1. cubic Sn3Y: DFT-PBEsol E_f -0.52 eV atom⁻¹; vs measured: formation enthalpy = -209.2 kJ/mol, or -0.5421 eV/atom (calorimetry)
2. Hg4Se3S in P-43m: DFT (LDA) E_f -0.20 eV atom⁻¹
3. GaAl3O6 in Cm: MACE-MPA-0 (machine-learned potential) E_f -2.87 eV atom⁻¹
4. Li3AuH4O4 in Cm, sheet, 1 layer: rSCAN (remark: doubtful: it includes the strain energy of another functional's geometry) E_f -1.22 eV atom⁻¹
5. ZnCd3Te3Se in R3m: DFT-PBE E_f -0.48 eV atom⁻¹
6. Zn3MgO4 in Pm: DFT-PBE E_f -1.75 eV atom⁻¹
7. Ag2PdO2 in Immm: MACE-MPA-0 (machine-learned potential) (remark: doubtful: it relaxed to a cell whose proportions differ from the given one's by over 8%) E_f -0.31 eV atom⁻¹
8. alpha-quartz SiO2: SevenNet-0 (machine-learned potential) E_f -2.84 eV atom⁻¹; vs measured: formation enthalpy = -910.9 kJ/mol (298 K, Kubaschewski thermochemical tables)
9. Be4Mg2PN3 in Cm: DFT-PBEsol E_f -0.80 eV atom⁻¹
10. TiHfSe2Te2 in Pm: r2SCAN+D3(BJ) E_f -1.16 eV atom⁻¹
11. Na6SbBi in P-6m2: PET-MAD-S 1.6+D3(BJ) (machine-learned potential) E_f -0.56 eV atom⁻¹
12. Li8SiGeO8 in Amm2: DFT-PBEsol E_f -2.17 eV atom⁻¹
13. MoSnS4 in Cm: MACE-MPA-0 (machine-learned potential) (remark: doubtful: it includes the strain energy of another functional's geometry) E_f -0.27 eV atom⁻¹
14. GaMn in P213: PET-OMat-S (machine-learned potential) E_f -0.06 eV atom⁻¹
15. Fe3Pt2Ni in C2/m: PET-OMat-S (machine-learned potential) E_f -0.10 eV atom⁻¹
16. AuLa in Cmcm: revPBE E_f -0.79 eV atom⁻¹